full-Heusler SnMnNi2 by DFT (r2SCAN) => spin magnetic moment of Mn 3.85 μB
MnNa2Ge2Se6 (I4/mcm) by r²SCANh => spin magnetic moment of Mn 4.39 μB
MnGeO3 (Pbca) by PBE+U => spin magnetic moment of Mn 4.22 μB; vs lab value: ordered moment 4.37 μB (orthorhombic, for Mn, 1.1 K, Mn I site)
spinel MnFe2O4 (Fd-3m) by r²SCAN+rVV10 => spin magnetic moment of Mn 3.65 μB, spin magnetic moment of Fe 3.85 μB; vs lab value: ordered moment 4.6 μB (spinel, powder, for Mn, 4.2 K, mean over tetrahedral A site, about 81% Mn, rest Fe, neutron diffraction), ordered moment 3.78 μB (spinel, for Fe, 300 K, octahedral B site, neutron diffraction)
crednerite MnCuO2 by vdW-DF2 => spin magnetic moment of Mn 3.15 μB; vs lab value: ordered moment 3.03 μB (for Mn, 4 K, neutron powder diffraction)
BiMnO3 (C2/c) by optB88-vdW => spin magnetic moment of Mn 3.41 μB; vs lab value: BiMnO3 (monoclinic perovskite, C2): ordered moment 3.2 μB (for Mn, 20 K, neutron powder diffraction)
Mn3Sm2Sb4S12 (C2/m) by DFT-LDA (remark: 4f moments left out) => spin magnetic moment of Mn 3.73 μB
MnPd (Pm-3m) by r²SCAN0 => spin magnetic moment of Mn 4.47 μB; vs lab value: MnPd (P4/mmm): ordered moment 4.4 μB (for Mn, neutron diffraction)
Mn3B4 (Immm) by revPBE+D3 => spin magnetic moment of Mn 1.59 μB; vs lab value: ordered moment 2.92 μB (orthorhombic, for Mn, 4.2 K, Mn I site)
Mn2BaAs2 (I4/mmm) by vdW-DF2 => spin magnetic moment of Mn 3.54 μB; vs lab value: ordered moment 3.88 μB (tetragonal ThCr2Si2-type, for Mn, 10 K, neutron powder diffraction)
Mn3O4 (I41/amd) by r²SCAN+rVV10 => spin magnetic moment of Mn 3.89 μB; vs lab value: ordered moment 3.17 μB (hausmannite, for Mn, 29 K, octahedral B' site)
ZnMn2As2 (P-3m1) by vdW-DF-cx => spin magnetic moment of Mn 3.08 μB
MnGeP2 (I-42d) by vdW-DF-cx => spin magnetic moment of Mn 3.31 μB
full-Heusler MnRu2Ge by r²SCAN+D4 => spin magnetic moment of Mn 3.36 μB; vs lab value: ordered moment 3.8 μB (for Mn, neutron diffraction)
Heusler InMnCu2 by LAK => spin magnetic moment of Mn 4.13 μB
MnBi2Te4 (R-3m) by r²SCAN+rVV10 => spin magnetic moment of Mn 4.47 μB; vs lab value: ordered moment 4.04 μB (for Mn, 10 K, neutron powder diffraction)
Mn2BaSb2 (I4/mmm) by r²SCAN0 => spin magnetic moment of Mn 4.51 μB; vs lab value: ordered moment 3.83 μB (tetragonal ThCr2Si2-type, single crystal, for Mn, 6 K, single-crystal neutron diffraction)
hexagonal GaPtMn (P63/mmc) by DFT (r2SCAN) => spin magnetic moment of Mn 4.03 μB
Mn2ZnO4 (I41/amd) by r²SCAN+U => spin magnetic moment of Mn 3.33 μB
K2Mn(SO4)2·2H2O (P-1) by B3LYP => spin magnetic moment of Mn 4.30 μB
L12 Mn3Ir (Pm-3m) by optB88-vdW => spin magnetic moment of Mn 2.61 μB; vs lab value: ordered moment 2.6 μB (L12 (AuCu3 type), for Mn)
MnBaF4 (Cmc21) by optB88-vdW => spin magnetic moment of Mn 4.09 μB; vs lab value: ordered moment 4.8 μB (for Mn, neutron diffraction)
pyrite-type MnTe2 by DFT (PBEsol) => spin magnetic moment of Mn 2.24 μB; vs lab value: ordered moment 5 μB (cubic, for Mn, 4.2 K)
MnPSe3 (R-3) by rVV10 => spin magnetic moment of Mn 4.17 μB; vs lab value: ordered moment 4.74 μB (for Mn, 4.2 K, neutron powder diffraction)